First-principles data

IrRu4 (Cm, #8), +1.5% [010] uniaxial strain by PBEsol -> electronic DOS in a window of about ±0.2 eV centered on the Fermi energy 0.778 states/eV per atom, energy relative to the unstrained structure 4.834 meV per atom, stress along the uniaxial loading direction (positive for tension) 7.744 GPa
MnGeO3 (R3c), -3.6% biaxial strain in the (0001) plane, other dimensions held by rigid-ion Morse (force field) (remark: doubtful) -> energy relative to the unstrained structure 48.51 meV per atom, mean biaxial stress (tension positive) -23.64 GPa
FeNaO6Y2 (R-3, #148) by SevenNet-l3i5 (machine-learned potential) -> min. optical phonon freq. at Γ (imag. as negative) 130.8 cm⁻¹
CSi11 (R3, #146) by optB88-vdW -> calculated E_g 0.39 eV
CaO8Pt3Zn (R3m, #160) by MACE-MPA-0 (machine-learned potential) -> second-order elastic constant C44 13.53 GPa, Poisson's ratio (Voigt–Reuss–Hill average) 0.377, polycrystalline longitudinal sound velocity 4.466 km s⁻¹, transverse sound velocity v_t of the polycrystalline aggregate 1.984 km s⁻¹, Debye temperature from elastic constants 284.5 K
Ni6CuAl (P4/mmm) by r²SCAN -> magnetization M 0.32 μB/atom
high quartz (silica), under biaxial strain of -2.4% in the (11-20) plane by PBEsol -> perpendicular strain ε_⊥ along the (11-20) normal 2.526 %
GeRu2Sc2Si (Pmn2_1, #31) by PET-OMAD-S (machine-learned potential) -> Hill shear modulus 46.76 GPa, isotropic Young's modulus in the Voigt–Reuss–Hill (VRH) scheme 126.7 GPa
cubic boron nitride, +3% strain along [111], no Poisson relaxation by GFN1-xTB (tight binding) -> calculated E_g 8.67 eV [experiment: unstrained BN (cubic, F-43m): band gap = 6.4 eV]
ordered GaTe0.5Se0.5 (P-6m2, #187) by PET-OMAD-S+D3(BJ) (machine-learned potential) -> min. optical phonon freq. at Γ (imag. as negative) 23.05 cm⁻¹
21R-silicon carbide (R3m, #160), under biaxial strain of +1.6% in the (0001) plane by PBE -> calculated E_g 1.77 eV [experiment: unstrained SiC (21R, R3m): band gap = 2.86 eV (exciton energy gap, at 4.2 or 6 K)]
IrRhCu6 (P-6m2), at 12 GPa by PBEsol -> lattice parameter a 5.089 Å, unit cell dimension c 4.116 Å, theoretical density 12.17 g/cm3, mean nearest-neighbour distance 2.515 Å, minimum distance from Rh to its nearest neighbors 2.543 Å, d_max from Rh to its first coordination shell 2.544 Å
B2 AlIr (Pm-3m, #221), at a pressure of 4 GPa by LDA -> volume 12.9 Å^3/atom
Si5Sn (P3m1, #156) by r²SCAN -> second-order elastic constant C33 182.0 GPa, second-order elastic constant C44 50.74 GPa, Poisson's ratio (Voigt–Reuss–Hill average) 0.221, calculated Vickers hardness (empirical relation) 8.581 GPa, polycrystalline longitudinal sound velocity 7.024 km s⁻¹, transverse sound velocity v_t of the polycrystalline aggregate 4.205 km s⁻¹
perovskite GaO3Y (Pnma, #62) by PBEsol -> static k value 19.9
BrGe2P, two-dimensional structure by r²SCAN (remark: doubtful: the k-points may have missed a band edge, or a crossing of bands) -> m_e* 0.22 m0
AsLiSe2 (P4/mmm, #123) by PBE+D2 -> volume 19.4 Å^3/atom [experiment: AsLiSe2 (Cc): volume = 21.74 Å³/atom (100 K, diffraction)]
ordered Mg0.5Zn0.5O (Cm, #8), +2.4% strain along [010], no Poisson relaxation by PBE -> calculated E_g 1.76 eV [experiment: Mg0.5Zn0.5O (alloy): band gap = 4.5 eV (film)]
C2K2Pt (P-3m1, #164), under biaxial strain of +1% in the (0001) plane by PET-OMat-S+D3(BJ) (machine-learned potential) -> volume 24.0 Å^3/atom
HgNSe3 (C2/m, #12) by PBE+D3(BJ) -> volume 21.5 Å^3/atom
CN2Nb2W (I4mm, #107) by SevenNet-l3i5 (machine-learned potential) -> min. optical phonon freq. at Γ (imag. as negative) 31.20 cm⁻¹
Heusler FeNi2Si by PBE -> ΔE_f -0.29 eV per atom
CdCl2-type cobalt chloride, under biaxial strain of -0.75% in the (0001) plane by LDA -> largest single-site spin moment (m_max) 2.400 μB [experiment: unstrained CoCl2 (rhombohedral, R-3m): ordered moment = 3.1 μB (for Co, neutron diffraction)]
Ag3Cu3Sn2 (Pm) by PET-OMat-S (machine-learned potential) -> min. optical phonon freq. at Γ (imag. as negative) 52.54 cm⁻¹